formula & space group & case & experiment & theory & remark & result \\
\hline
L1₁-ordered PtCu & - & - & - & WC & - & density of states within about 0.2 eV of the Fermi level 0.430 states/eV per atom; mean Fermi velocity 7.367 10⁵ m/s \\
LiAgB2C2 & P-3m1 & - & - & vdW-DF-cx & - & density of states within about 0.2 eV of the Fermi level 0.044 states/eV per atom \\
BaTiGe & P4/nmm & +0.8% biaxial strain in the (001) plane & - & r²SCAN & - & density of states within about 0.2 eV of the Fermi level 1.196 states/eV per atom; energy relative to the unstrained cell 0.890 meV/atom; mean in-plane stress, positive in tension 0.615 GPa \\
trigonal CdHgSbCl & P3m1 & under 0.5 GPa & - & PBE & - & density of states within about 0.2 eV of the Fermi level 0.226 states/eV per atom \\
CoNi3 & R-3m & +3% biaxial strain in the (0001) plane & unstrained CoNi3 (alloy, Fm-3m): ordered moment 1.9 μB (for Co, neutron diffuse scattering) & PBEsol & - & density of states within about 0.2 eV of the Fermi level 1.348 states/eV per atom; mean Fermi velocity 2.712 10⁵ m/s; spin polarisation near the Fermi level -75.54 %; largest spin moment on one atom 1.743 μB; energy relative to the unstrained cell 27.03 meV/atom; mean in-plane stress, positive in tension 12.53 GPa \\
trigonal InTaCSn & P3m1 & under 0.5 GPa & - & PBE & - & density of states within about 0.2 eV of the Fermi level 0.451 states/eV per atom; mean Fermi velocity 3.693 10⁵ m/s \\
monoclinic ZrTi₃Si₃Ge & Pm & (001) plane strained biaxially by -0.75% & - & PBE & - & density of states within about 0.2 eV of the Fermi level 0.311 states/eV per atom; energy relative to the unstrained cell 1.520 meV/atom; mean in-plane stress, positive in tension -1.945 GPa \\
monoclinic Fe₆ZnGe & P2/m & - & - & WC & - & density of states within about 0.2 eV of the Fermi level 0.683 states/eV per atom; spin polarisation near the Fermi level -7.13 %; largest spin moment on one atom 2.488 μB \\
orthorhombic Ag₄CuNiIn₂ & Pmm2 & - & - & vdW-DF-C09 & - & density of states within about 0.2 eV of the Fermi level 0.392 states/eV per atom \\
cubic NiCuAl & F4̄3m & lattice fixed to that of PtCuAl & - & PW91 & - & density of states within about 0.2 eV of the Fermi level 0.535 states/eV per atom; mean Fermi velocity 6.522 10⁵ m/s; largest spin moment on one atom 0.000 μB \\
SrAu5 & P6/mmm & - & - & PBEsol & doubtful & density of states within about 0.2 eV of the Fermi level 0.345 states/eV per atom \\
hexagonal HfGa & P6̄m2 & - & - & LAK & - & density of states within about 0.2 eV of the Fermi level 0.955 states/eV per atom; mean Fermi velocity 4.143 10⁵ m/s \\